Simulation summary

- C6N22Si6Zr21 in P-3m1: DFT (r2SCAN) bulk modulus 250 GPa
- O12V4Y3 in P21: DFT (r2SCAN) bulk modulus 182 GPa
- Sc4C3 in R-3m: r²SCAN+rVV10 bulk modulus 111 GPa; vs experiment: Sc4C3 (I-43d): bulk modulus 157 GPa
- TiNb2B6 in P6/mmm: DFT (r2SCAN) bulk modulus 283 GPa
- Pd19Tl5 in P4/mmm: DFT (r2SCAN) bulk modulus 154 GPa
- K7LaO24RhTa7 in R3m: DFT (r2SCAN) bulk modulus 190 GPa
- MgNiGe2O6 in C2/c: DFT (r2SCAN) bulk modulus 140 GPa
- Ce2Y2O7 in Fd-3m: r²SCAN+rVV10 bulk modulus 172 GPa
- AlGd3O in Pm-3m: DFT (r2SCAN) bulk modulus 85 GPa
- Ba2Rh2Al in Immm: DFT (r2SCAN) bulk modulus 45 GPa
- K2HfZr3N6 in Amm2: DFT (r2SCAN) bulk modulus 154 GPa
- Nb4S4V in I4/m: DFT (r2SCAN) bulk modulus 144 GPa
- KO3Tc in Pm-3m: DFT (r2SCAN) bulk modulus 200 GPa
- Ru7Ta18 in I4/mmm: DFT (r2SCAN) bulk modulus 238 GPa
- In30MoO32Sn in P4mm: DFT (r2SCAN) bulk modulus 94 GPa
- AlCuPo2 in I-42d: r²SCAN+rVV10 bulk modulus 49 GPa
- CdCo3N in Pm-3m: DFT (r2SCAN) bulk modulus 199 GPa
- Ni16Ge15Te in Pm: DFT (r2SCAN) bulk modulus 139 GPa
- Ba4O11Sc2Zr2 in P4/mmm: DFT (r2SCAN) bulk modulus 135 GPa
- ZnGa2GeAsP3 in Cmc21: DFT (r2SCAN) bulk modulus 82 GPa
- B2CsNb6O11 in P-3m1: DFT (r2SCAN) bulk modulus 66 GPa
- Al2CdCsP3 in Ama2: DFT (r2SCAN) bulk modulus 61 GPa
- LiFeIr3Al in Amm2: DFT (r2SCAN) bulk modulus 215 GPa
- Al in I-43m: DFT (r2SCAN) bulk modulus 85 GPa; vs experiment: Al (Fm-3m): bulk modulus 75.2 GPa (isothermal)
- Al3Fe3Si2 in P1: DFT (r2SCAN) bulk modulus 151 GPa
- BMn3 in Cmcm: DFT (r2SCAN) bulk modulus 112 GPa
- GeO3Tl2 in Cmc21: DFT (r2SCAN) bulk modulus 19 GPa
- Al2Zr3 in P42/mnm: DFT (r2SCAN) bulk modulus 111 GPa
- Fe2TcTl in I4/mmm: DFT (r2SCAN) bulk modulus 128 GPa
- Nd3MgAlS7 in P63: DFT (r2SCAN) bulk modulus 62 GPa
- raspite (O4PbW): DFT (r2SCAN) bulk modulus 59 GPa; vs experiment: O4PbW (scheelite type, I41/a): bulk modulus 64 GPa (298 K, K' fixed at 4)
- GeNi2Sb in Pmmn: DFT (r2SCAN) bulk modulus 139 GPa